[HSEsol] Mg4Sn2SiGeN8 (P1): theoretical band gap = 3.0 eV
[revPBE] WMo(010) slab (Cmmm, no. 65), t_film = 8.9 Å: work function = 4.8 eV
[r2SCAN] ZrNbC2 (R-3m), neutral C interstitial, 28-atom cell, from the pure elements: formation energy = 4.1 eV
[LDA] SrCaPBr(110) slab (P4/mmm, no. 123), t_film = 9.2 Å (remark: doubtful: it includes the strain energy of another functional's geometry): surface energy = 0.4 J/m²
[revPBE] GeSi5N8 (I-4, no. 82), neutral vacancy on the N sublattice (next to 3 Si), 28-atom simulation cell: theoretical widest gap near the Fermi level = 1.102 eV, theoretical gap between filled and empty levels = 0.056 eV
[r2SCAN] RuGeO4(010) slab (Cmmm, no. 65), t_film = 12.7 Å (remark: doubtful: it includes the strain energy of another functional's geometry): surface energy = 1.5 J/m²
[r2SCAN] barium disulfide (BaS2) (C2/c, no. 15): theoretical widest gap near the Fermi level = 1.885 eV, theoretical gap between filled and empty levels = 1.885 eV [measured: BaS2 (C2/c): band gap = 2.72 eV (nanostructure, diffuse reflectance)]
[PBEsol] HfZr2NbN4 (P-6m2): lattice constant a = 3.093 Å, lattice constant c = 10.92 Å
[rev-vdW-DF2] CdMnCl4 (C2/m, no. 12): net magnetic moment = 0.8 μB per atom
[MS2] hafnium silicate (HfSiO4) (F-43m, no. 216), substitutional Ga impurity at the Si site, 1 of 4 replaced: net spin moment of the cell = 1 μB, largest spin moment on one atom = 0.109 μB
[MACE-MPA-0 (machine-learned potential)] Pb2SnSe2Te(110) slab (I4/mmm, no. 139), t_film = 12.2 Å: surface energy = 0.1 J/m²
[LDA] wurtzite gallium nitride(10-10) slab (P6_3mc, no. 186), t_film = 11.2 Å: ionization potential = 6.0 eV [measured: GaN (P63mc): ionisation energy = 7.5 eV (p-type; sum of electron affinity and band gap)]
[PBE] Pb2TeSe (P4/mmm, no. 123): theoretical band gap = 0.2 eV [measured: PbSe0.5Te0.5 (alloy, Fm-3m): band gap = 0.3 eV (300 K, optical gap)]
[PBEsol] wolframite-type ScTaO4 (P2/c), neutral Ta-on-Sc antisite, 24-atom cell, from the pure elements: formation energy = 4.6 eV
[r2SCAN] TiSiC2 (P3m1, no. 156) (remark: doubtful: it includes the strain energy of another functional's geometry): formation energy = -0.3 eV per atom
[HSE03] Ga2SeS (P-6m2, no. 187), substitutional Zn impurity at the Ga site (next to 1 Ga and 3 Se), 1 of 16 replaced: theoretical widest gap near the Fermi level = 1.167 eV, theoretical gap between filled and empty levels = 0.000 eV
[LDA] TiRuO4 (P-421m), (100) surface, 7.0 Å film: work function = 6.5 eV
[HSEsol] MgCdZn3Se5 (Imm2, no. 44): theoretical band gap = 2.2 eV
[PBE] tantalum diphosphide (TaP2) (C2/m, no. 12) (remark: doubtful: it includes the strain energy of another functional's geometry): formation energy = -0.7 eV per atom
[PBE] Hg2ZnTe3 (Imm2, no. 44), substitutional Bi impurity at the Te site (next to 2 Hg and 2 Zn), doped with 6.67% bismuth: lattice constant a = 4.603 Å, lattice constant b = 13.79 Å, lattice constant c = 6.501 Å, mean distance from the doped site to its 4 nearest neighbours = 2.797 Å, change in volume per atom = 0.405 %
[revPBE] tetragonal hafnia, substitutional Y impurity at the Hf site, 1 of 8 replaced: net spin moment of the cell = 0.997 μB, largest spin moment on one atom = 0.080 μB
[PBEsol] RuPdSi4(11-20) slab (R-3m, no. 166), t_film = 6.0 Å (remark: doubtful: the cells may differ in a second way, such as a distortion that only some of them made, so their differences needn't come from the stated change): work function = 4.7 eV
[PBE] IrPtSi2(010) slab (P2_1/m, no. 11), t_film = 7.1 Å (remark: doubtful: it includes the strain energy of another functional's geometry): surface energy = 1.9 J/m²
[LDA] HfSnGe4Si2O16 (Cm) (remark: doubtful: it includes the strain energy of another functional's geometry): formation energy = -2.4 eV per atom
[PBEsol] YScInN3 (P3m1, no. 156), substitutional Ca impurity at the Y site (site 1 of 2), 1 of 6 replaced: lattice constant a = 3.319 Å, lattice constant c = 15.89 Å, mean distance from the doped site to its 6 nearest neighbours = 2.404 Å, change in volume per atom = -0.070 %
[PBEsol] PbCdTeSO6 (Pm, no. 6) (remark: doubtful: the cell and its end members may not have kept one structure): energy of mixing from PbCdS2O6 and PbCdTe2O6 in the Pm structure = 2.781 meV/atom
[PBE] RbGeCl3 (P21/m) (remark: doubtful): hole mass (harmonic mean over directions) = 1.840 m_e
[PBEsol] ZrSnSe3S, sheet: work function = 6.0 eV
[PET-MAD-S 1.6+D3(BJ) (machine-learned potential)] BaCa2F6 (C2/m, no. 12): volume = 15 Å³ per atom
[HSE06@PBE] MgCdS2(11-20) slab (P3m1, no. 156), t_film = 8.2 Å: theoretical band gap = 3.5 eV
[Stillinger-Weber (force field)] CdZnS2(11-20) slab (R3m, no. 160), t_film = 5.9 Å: surface energy = 1.0 J/m²
[r2SCAN] Cu3Au-type La3In(111) slab, t_film = 5.9 Å: density of states within about 0.2 eV of the Fermi level = 1.256 states/eV per atom